Task: estimate the r2SCAN result for Cs2GaH5 (space group I4mm).
Answer: r²SCAN energy gap without spin-orbit interaction 2.13 eV

Task: estimate the r2SCAN result for the cesium lead oxide CsPb₂O₄ (space group R3m, rhombohedral).
Answer: r²SCAN energy gap without spin-orbit interaction 1.91 eV

Q: What does r2SCAN give for C₁₀H₁₇N₃O₅S (space group P2₁, monoclinic)?
A: The r²SCAN energy gap without spin-orbit interaction is 2.63 eV.

Q: What does r2SCAN give for C17H8Br2F4O2 (space group P-1)?
A: The r²SCAN energy gap without spin-orbit interaction is 1.65 eV.

Q: What does r2SCAN give for Cs₂PtCl₃F (space group Amm2, orthorhombic)?
A: The r²SCAN energy gap without spin-orbit interaction is 2.44 eV.

Task: estimate the r2SCAN result for C₁₄H₁₂BrN₅O₂ (space group P-1, triclinic).
Answer: r²SCAN energy gap without spin-orbit interaction 2.31 eV

Q: What does r2SCAN give for RuTe2 (space group Pa-3)?
A: The r²SCAN energy gap without spin-orbit interaction is 0.30 eV.
Experiment gives RuTe2 (Pa-3) a band gap of 0.39 eV (single crystal, optical absorption).

Q: What does r2SCAN give for the cesium bismuth protactinium oxide Cs₃BiPa₂O₉ (space group P-3m1, trigonal)?
A: The r²SCAN energy gap without spin-orbit interaction is 1.69 eV.

Task: estimate the r2SCAN result for Bi₃AsTe₆ (space group R3m, rhombohedral).
Answer: r²SCAN energy gap without spin-orbit interaction 0.48 eV

Task: estimate the r2SCAN result for CaGe3Br8 (space group R-3m).
Answer: r²SCAN energy gap without spin-orbit interaction 2.65 eV

Task: estimate the r2SCAN result for the lanthanum actinium nitride La₅AcN₆ (space group C2/m, monoclinic).
Answer: r²SCAN energy gap without spin-orbit interaction 0.15 eV

Q: What does r2SCAN give for the lutetium silver scandium oxide LuAg₂ScO₄ (space group P-3m1, trigonal)?
A: The r²SCAN energy gap without spin-orbit interaction is 2.54 eV.